| Formula | Space group | Case | Method | Mean atomic volume [Å^3/atom] | experiment |
|---|---|---|---|---|---|
| Al4P3As | Amm2 | - | optB88-vdW | 22 | - |
| ZrWMo2N4 | P2/m | +1.5% uniaxial strain along [010] | r²SCAN | 11 | - |
| PbFCl-type NdOCl | - | +0.5% uniaxial strain along [100] | GGA-PBEsol | 18 | unstrained NdOCl (P4/nmm): volume 18.25 Å³/atom (diffraction) |
| ordered Ga0.5Al0.5P | R3m, #160 | - | GFN1-xTB (tight binding) | 22 | - |